rMS-RPBEl predicts that a (110) slab of RuMo2Ti2 (space group I4/mmm, No. 139) (slab thickness = 8.7 Å) has a WF of 4.30 eV.
PBEsol gives Cd substituting for In (site 2 of 2) in Y2ScIn3Se6 (space group C2/m) (1 in 12) a substitution energy of 0.67 eV.
LDA predicts that MgLaCuZn (space group F-43m) (remark: doubtful: it includes the strain energy of another functional's geometry) has a ΔH_f of -0.19 eV per atom.
HSE06 gives Ba4OBr6 (space group P6_3mc, No. 186) a cell parameter a of 10.39 Å and a c of 8.010 Å. In experiments on Ba4OBr6 (P63mc), a = 10.301 Å (single crystal, 173 K, single-crystal X-ray diffraction).
PBEsol gives a Cd substitutional on Ga (site 1 of 3) in AlGa3P2Sb2 (space group R3m, No. 160) (1-in-12 replacement) a D(E) averaged from about 0.4 eV below to about 0.4 eV above E_F of 0.117 states/eV per atom.
SCAN+rVV10 gives a (001) slab of MoSc2O6 (space group P4_2/mnm, No. 136) (slab thickness = 18.5 Å) a computed band gap E_g of 2.12 eV.
r²SCAN gives a W substitutional on Hf (11-fold site) in Al2NbHf3 (space group P-3m1, No. 164) (1-in-18 replacement) (remark: doubtful) a c of 5.800 Å.
HSE06 predicts that a (100) slab of HfGeTe (space group P4/nmm, No. 129) (slab thickness = 9.6 Å) (remark: doubtful: it includes the strain energy of another functional's geometry) has a surface energy σ of 1.27 J m-2.